First-principles data

We ran GFN1-xTB (tight binding) on BN (Fmm2) and found that its volume per atom is 9.3 A^3/atom. Experiment gives BN (F-43m) a volume of 5.91 Å³/atom (diffraction).
When intermetallic MnCo4Ni3 (P-4m2, No. 115) (+1% [001] uniaxial strain) is calculated with MEAM (force field), the volume per atom is 11.2 A^3/atom.
We ran PBE+D3(BJ) on SiSSe (P3m1, No. 156) (+1.5% shear, axes [1-100] and [0001]) and found that its computed bandgap energy is 0.60 eV.
We ran CHGNet 0.3.0 (machine-learned potential) on γ-WO3 ((001) in-plane biaxial strain of +2%) (remark: doubtful) and found that its elastic strain energy is 9.140 meV per atom and its average in-plane normal stress (+ tensile, − compressive) is 4.768 GPa.
We ran DFT (PBE) on LuLaTa2O8 (lutetium lanthanum tantalum oxide) (P2, No. 3) (remark: doubtful: it includes the strain energy of another functional's geometry) and found that its formation energy is -3.23 eV per atom.
When VMoN2 (vanadium molybdenum nitride) (P-3m1, No. 164) is calculated with revTPSS, the formation energy is -0.80 eV per atom.
When ZnSnS2 (zinc tin sulfide) (P4mm, No. 99) (at 1 GPa) is calculated with SCAN, the computed bandgap energy is 0.00 eV.
We ran PET-OMAD-S (machine-learned potential) on intermetallic ScAg2Mg (Fm-3m, No. 225) ((110) in-plane biaxial strain of -1.2%) and found that its elastic strain energy is 2.382 meV per atom and its average in-plane normal stress (+ tensile, − compressive) is -1.803 GPa.